DFT results

CoNiGeSi in Pm was studied in MACE-MPA-0 (machine-learned potential), where its VRH shear modulus G equals 75.66 GPa, its isotropic Young's modulus in the Voigt–Reuss–Hill (VRH) scheme equals 196.7 GPa, its polycrystalline Poisson's ratio ν (Hill average) equals 0.300, its v_L (polycrystal) equals 6.062 km s⁻¹, its v_t (polycrystal) equals 3.241 km s⁻¹ and its Debye temperature from elastic wave velocities equals 463.4 K.

BaCa₃S₄ in P4/mmm (using the BaSr₃S₄ cell parameters) was studied in r2SCAN, where its VRH shear modulus G equals 26.55 GPa, its isotropic Young's modulus in the Voigt–Reuss–Hill (VRH) scheme equals 62.29 GPa, its elastic stiffness coefficient c11 equals 70.23 GPa, its elastic stiffness coefficient c12 equals 15.75 GPa and its elastic stiffness coefficient c13 equals 14.20 GPa.

Within MACE-MPA-0 (machine-learned potential), Y₃O₂ in R-3m is found to have a VRH shear modulus G of 50.32 GPa, an isotropic Young's modulus in the Voigt–Reuss–Hill (VRH) scheme of 126.5 GPa, an elastic stiffness coefficient c11 of 153.7 GPa, an elastic stiffness coefficient c12 of 56.11 GPa, an elastic stiffness coefficient c13 of 47.77 GPa and an elastic stiffness coefficient c33 of 167.8 GPa.

Cs2TiClBr5 in I4mm (on the lattice of Cs2HfClBr5) was studied in PET-MAD-S 1.6 (machine-learned potential), where its VRH shear modulus G equals 5.38 GPa, its isotropic Young's modulus in the Voigt–Reuss–Hill (VRH) scheme equals 13.40 GPa, its elastic stiffness coefficient c11 equals 16.70 GPa, its elastic stiffness coefficient c12 equals 3.87 GPa, its elastic stiffness coefficient c13 equals 5.87 GPa and its elastic stiffness coefficient c33 equals 14.18 GPa.

Np₂Rh₂Sn in P4/mbm was studied in PET-OMat-S (machine-learned potential), where its VRH shear modulus G equals 32.16 GPa, its isotropic Young's modulus in the Voigt–Reuss–Hill (VRH) scheme equals 88.29 GPa, its elastic stiffness coefficient c11 equals 158.8 GPa, its elastic stiffness coefficient c12 equals 102.0 GPa, its elastic stiffness coefficient c13 equals 95.76 GPa and its elastic stiffness coefficient c33 equals 137.9 GPa.

HgAlN₃O₆ in R3 was studied in MACE-MPA-0 (machine-learned potential), where its VRH shear modulus G equals 3.53 GPa, its isotropic Young's modulus in the Voigt–Reuss–Hill (VRH) scheme equals 9.17 GPa, its elastic stiffness coefficient c11 equals 10.30 GPa, its elastic stiffness coefficient c12 equals 5.36 GPa, its elastic stiffness coefficient c13 equals 4.74 GPa and its elastic stiffness coefficient c33 equals 19.47 GPa.

Hf4Se5S3 in Pm was studied in PET-MAD-S 1.6+D3(BJ) (machine-learned potential), where its VRH shear modulus G equals 20.41 GPa, its isotropic Young's modulus in the Voigt–Reuss–Hill (VRH) scheme equals 50.89 GPa and its polycrystalline Poisson's ratio ν (Hill average) equals 0.247.

Within SevenNet-l3i5 (machine-learned potential), V₆PdPt in Pm-3 is found to have a VRH shear modulus G of 45.47 GPa, an isotropic Young's modulus in the Voigt–Reuss–Hill (VRH) scheme of 126.6 GPa, an elastic stiffness coefficient c11 of 256.1 GPa, an elastic stiffness coefficient c12 of 165.4 GPa, an elastic stiffness coefficient c44 of 45.56 GPa and a polycrystalline Poisson's ratio ν (Hill average) of 0.392.

CsGeBi in P63mc was studied in PET-OMat-S (machine-learned potential), where its VRH shear modulus G equals 9.13 GPa, its isotropic Young's modulus in the Voigt–Reuss–Hill (VRH) scheme equals 23.26 GPa, its elastic stiffness coefficient c11 equals 26.76 GPa, its elastic stiffness coefficient c12 equals 11.92 GPa, its elastic stiffness coefficient c13 equals 11.11 GPa and its elastic stiffness coefficient c33 equals 33.12 GPa.

LaYCo₂CSi₂ in Cm was studied in PET-OMat-S (machine-learned potential), where its VRH shear modulus G equals 50.67 GPa, its isotropic Young's modulus in the Voigt–Reuss–Hill (VRH) scheme equals 129.1 GPa, its polycrystalline Poisson's ratio ν (Hill average) equals 0.274, its v_L (polycrystal) equals 5.212 km s⁻¹, its v_t (polycrystal) equals 2.909 km s⁻¹ and its Debye temperature from elastic wave velocities equals 379.6 K.

baddeleyite-type titania in P2₁/c was studied in r2SCAN, where its VRH shear modulus G equals 99.33 GPa, its isotropic Young's modulus in the Voigt–Reuss–Hill (VRH) scheme equals 253.4 GPa, its polycrystalline Poisson's ratio ν (Hill average) equals 0.275, its v_L (polycrystal) equals 8.371 km s⁻¹ and its v_t (polycrystal) equals 4.661 km s⁻¹. Experimentally, TiO2 (P42/mnm) has a shear modulus of 111.6 GPa (Hill average of measured elastic constants) and a longitudinal speed of sound of 9.26 km/s (Voigt-Reuss-Hill average of measured elastic constants). Experimentally, TiO2 (phase not stated) has a transverse speed of sound of 5.13 km/s (298 K). Experimentally, TiO2 (rutile, P42/mnm) has a Poisson's ratio of 0.29. Experimentally, TiO2 (tetragonal) has a Young's modulus of 283 GPa.

Ag (elemental silver) in Fm-3m was studied in SevenNet-l3i5 (machine-learned potential), where its VRH shear modulus G equals 21.60 GPa, its isotropic Young's modulus in the Voigt–Reuss–Hill (VRH) scheme equals 60.15 GPa, its elastic stiffness coefficient c11 equals 111.1 GPa, its elastic stiffness coefficient c12 equals 84.28 GPa, its elastic stiffness coefficient c44 equals 29.72 GPa and its polycrystalline Poisson's ratio ν (Hill average) equals 0.393. Experimentally, it has a shear modulus of 27 GPa (isotropic), a Young's modulus of 81 GPa (fcc, 293 K), a C11 of 122 GPa (cubic, single crystal, 298 K, adiabatic), a C12 of 93.67 GPa (fcc, single crystal, 300 K), a C44 of 46 GPa (cubic, single crystal, 298 K) and a Poisson's ratio of 0.367 (293 K, isotropic aggregate).

Rh4Pt in R-3m was studied in PET-OMat-S (machine-learned potential), where its VRH shear modulus G equals 121.2 GPa, its isotropic Young's modulus in the Voigt–Reuss–Hill (VRH) scheme equals 312.0 GPa, its elastic stiffness coefficient c11 equals 424.6 GPa, its elastic stiffness coefficient c12 equals 165.7 GPa, its elastic stiffness coefficient c13 equals 143.9 GPa and its elastic stiffness coefficient c33 equals 437.5 GPa.

La₂AgP₂O in C2/m was studied in SevenNet-0 (machine-learned potential), where its VRH shear modulus G equals 27.67 GPa, its isotropic Young's modulus in the Voigt–Reuss–Hill (VRH) scheme equals 74.34 GPa, its polycrystalline Poisson's ratio ν (Hill average) equals 0.344, its v_L (polycrystal) equals 4.401 km s⁻¹, its v_t (polycrystal) equals 2.149 km s⁻¹ and its Debye temperature from elastic wave velocities equals 258.8 K.

Sc₂GaAlN₄ in P4mm was studied in PBEsol, where its VRH shear modulus G equals 154.6 GPa, its isotropic Young's modulus in the Voigt–Reuss–Hill (VRH) scheme equals 375.1 GPa, its elastic stiffness coefficient c11 equals 423.1 GPa, its elastic stiffness coefficient c12 equals 59.09 GPa and its elastic stiffness coefficient c13 equals 149.7 GPa.

CoPtNi₂Ag₄ in I4mm was studied in EAM (force field), where its VRH shear modulus G equals 49.84 GPa, its isotropic Young's modulus in the Voigt–Reuss–Hill (VRH) scheme equals 134.7 GPa, its elastic stiffness coefficient c11 equals 187.6 GPa, its elastic stiffness coefficient c12 equals 134.5 GPa, its elastic stiffness coefficient c13 equals 130.6 GPa and its elastic stiffness coefficient c33 equals 190.3 GPa.

Within MACE-MPA-0 (machine-learned potential), VInF₃ in Pm-3m is found to have a VRH shear modulus G of 29.38 GPa, an isotropic Young's modulus in the Voigt–Reuss–Hill (VRH) scheme of 76.44 GPa, a polycrystalline Poisson's ratio ν (Hill average) of 0.301, a v_L (polycrystal) of 4.698 km s⁻¹, a v_t (polycrystal) of 2.507 km s⁻¹ and a Debye temperature from elastic wave velocities of 332.1 K.

V3WFe2 in P4/mmm was studied in MACE-MPA-0 (machine-learned potential), where its VRH shear modulus G equals 79.78 GPa, its isotropic Young's modulus in the Voigt–Reuss–Hill (VRH) scheme equals 215.2 GPa, its elastic stiffness coefficient c11 equals 336.0 GPa, its elastic stiffness coefficient c12 equals 201.7 GPa, its elastic stiffness coefficient c13 equals 181.1 GPa and its elastic stiffness coefficient c33 equals 337.3 GPa.

Co₂PtNi₈ in C2/m was studied in EAM (force field), where its VRH shear modulus G equals 76.30 GPa, its isotropic Young's modulus in the Voigt–Reuss–Hill (VRH) scheme equals 201.8 GPa, its polycrystalline Poisson's ratio ν (Hill average) equals 0.323, its v_L (polycrystal) equals 5.231 km s⁻¹, its v_t (polycrystal) equals 2.678 km s⁻¹ and its Debye temperature from elastic wave velocities equals 400.4 K.

Mg₃IrO₆ in R-3 was studied in MACE-MPA-0 (machine-learned potential), where its VRH shear modulus G equals 48.02 GPa, its isotropic Young's modulus in the Voigt–Reuss–Hill (VRH) scheme equals 126.4 GPa, its elastic stiffness coefficient c11 equals 190.1 GPa, its elastic stiffness coefficient c12 equals 87.15 GPa, its elastic stiffness coefficient c13 equals 79.81 GPa and its elastic stiffness coefficient c33 equals 160.5 GPa.

Within SevenNet-l3i5 (machine-learned potential), TaCoCu2 in Pmmn is found to have a VRH shear modulus G of 29.64 GPa, an isotropic Young's modulus in the Voigt–Reuss–Hill (VRH) scheme of 83.97 GPa, a polycrystalline Poisson's ratio ν (Hill average) of 0.416, a v_L (polycrystal) of 4.171 km s⁻¹, a v_t (polycrystal) of 1.578 km s⁻¹ and a Debye temperature from elastic wave velocities of 227.9 K.

Within MACE-MPA-0 (machine-learned potential), BaAg₂Si in R3m is found to have a VRH shear modulus G of 12.45 GPa, an isotropic Young's modulus in the Voigt–Reuss–Hill (VRH) scheme of 33.92 GPa, an elastic stiffness coefficient c11 of 74.94 GPa, an elastic stiffness coefficient c12 of 38.31 GPa, an elastic stiffness coefficient c13 of 22.72 GPa and an elastic stiffness coefficient c33 of 59.20 GPa.

Within PET-OMAD-S (machine-learned potential), PtPdSi in Pnma is found to have a VRH shear modulus G of 43.02 GPa, an isotropic Young's modulus in the Voigt–Reuss–Hill (VRH) scheme of 120.6 GPa, a polycrystalline Poisson's ratio ν (Hill average) of 0.402, a v_L (polycrystal) of 4.526 km s⁻¹, a v_t (polycrystal) of 1.832 km s⁻¹ and a Debye temperature from elastic wave velocities of 254.8 K.

Zr₄CuIn₃ in P4/mmm was studied in SevenNet-0 (machine-learned potential), where its VRH shear modulus G equals 25.07 GPa, its isotropic Young's modulus in the Voigt–Reuss–Hill (VRH) scheme equals 69.49 GPa, its elastic stiffness coefficient c11 equals 127.0 GPa, its elastic stiffness coefficient c12 equals 83.92 GPa, its elastic stiffness coefficient c13 equals 92.22 GPa and its elastic stiffness coefficient c33 equals 123.7 GPa.